intermetallic BaLa2Ni (R3m)
functional: hybrid DFT (HSE06)
volume: 39.2 Å³ per atom

InAlSb2 (P3m1), +4.5% biaxial strain in the (11-20) plane
functional: HSE12s
theoretical smallest direct gap: 0.190 eV

Na3K3O2S (Cm)
functional: DFT (PBEsol)
density: 1.920 g/cm³
mean distance to the nearest neighbour: 2.413 Å
lattice constant a: 6.400 Å
lattice constant b: 10.96 Å
lattice constant c: 6.170 Å
β of the conventional cell: 90.06 °

TeP2O6F2 (P-3)
functional: HSE06+D3
lowest optical phonon at the zone centre (negative if imaginary): 23.47 cm⁻¹

Hf3TiPb2 (Fmm2)
functional: rev-vdW-DF2
theoretical band gap: 0.00 eV

intermetallic Ti5W4 (P-3m1)
functional: PET-MAD-S 1.6 (machine-learned potential)
elastic constant C44: 10.04 GPa
Poisson's ratio (Hill average): 0.448
longitudinal speed of sound in a polycrystal: 4.123 km/s
transverse speed of sound in a polycrystal: 1.268 km/s
elastic Debye temperature: 169.8 K

Cs4PdPtH4 (Cmmm)
functional: DFT (PBEsol)
remark: doubtful
static permittivity: 10.7

wurtzite aluminum antimonide
functional: PET-MAD-S 1.6 (machine-learned potential)
volume: 29.5 Å³ per atom
observed: AlSb (F-43m): volume = 28.86 Å³/atom (diffraction)

Sb2Se3 (P-3m1)
functional: rVV10
theoretical band gap: 0.00 eV
observed: Sb2Se3 (orthorhombic, Pnma): band gap = 1.2 eV

intermetallic Ca2Rh3Zn (R-3m)
functional: DFT (PBEsol)
resistivity at 300 K: 46.9 μΩ cm

intermetallic ZrTiPdIn (P4mm)
functional: MACE-MPA-0 (machine-learned potential)
lowest optical phonon at the zone centre (negative if imaginary): 77.58 cm⁻¹

intermetallic WMoPtAl9 (P312)
functional: DFT (PBEsol)
density of states within about 0.4 eV of the Fermi level: 0.380 states/eV per atom
shear modulus (Hill average): 63.20 GPa
Young's modulus (Hill average): 165.3 GPa
elastic constant C11: 201.2 GPa
elastic constant C12: 133.0 GPa
elastic constant C13: 84.43 GPa

zinc copper silicide ZnCuSi (F-43m)
functional: SevenNet-l3i5 (machine-learned potential)
energy of formation: 0.09 eV per atom

CsKO (R3m)
functional: PBEsol+D3(BJ)
remark: doubtful: it includes the strain energy of another functional's geometry
energy of formation: -1.17 eV per atom

MnRh2Ti (Fm-3m)
functional: DFT (r2SCAN)
density of states within about 0.2 eV of the Fermi level: 0.315 states/eV per atom
mean Fermi velocity: 3.636 10⁵ m/s
spin polarisation near the Fermi level: 18.97 %
largest spin moment on one atom: 4.074 μB

sodium silver gold telluride Na2AgAuTe2 (P-6m2)
functional: DFT (LDA)
remark: doubtful: it includes the strain energy of another functional's geometry
energy of formation: -0.47 eV per atom